Calculated properties

Calculations on AuSn₂Te (gold tin telluride) in R-3m, No. 166 with r2SCAN+rVV10 yield a cell volume per atom of 26.2 Å^3/atom. Calculations on Rb₂SiCl₆ in Fm-3m, No. 225 with r2SCAN+rVV10 yield a cell volume per atom of 25.6 Å^3/atom. Calculations on Sr₂Zn₃InSn₄ intermetallic in P-4m2, No. 115 with r2SCAN yield a cell volume per atom of 25.8 Å^3/atom. With r2SCAN+rVV10, we obtain for CuAl₂(SeO₃)₄ in P2₁/c, No. 14 a cell volume per atom of 13.0 Å^3/atom. Calculations on SrCaCuO₂Br₂ in I4mm, No. 107 with r2SCAN+U+rVV10 yield a cell volume per atom of 18.8 Å^3/atom. Calculations on KPb₂OsO₆ (potassium lead osmium oxide) in P2₁/c, No. 14 with r2SCAN yield a cell volume per atom of 15.5 Å^3/atom. Calculations on B1 RbCl with r2SCAN+rVV10 yield a cell volume per atom of 35.1 Å^3/atom. When it is measured, the volume is 35.60 Å³/atom (diffraction). With r2SCAN, we obtain for CaSc₂S₄ (calcium scandium sulfide) in Cmcm, No. 63 a cell volume per atom of 20.8 Å^3/atom. When CaSc2S4 (Pnma) is measured, the volume is 20.63 Å³/atom (diffraction).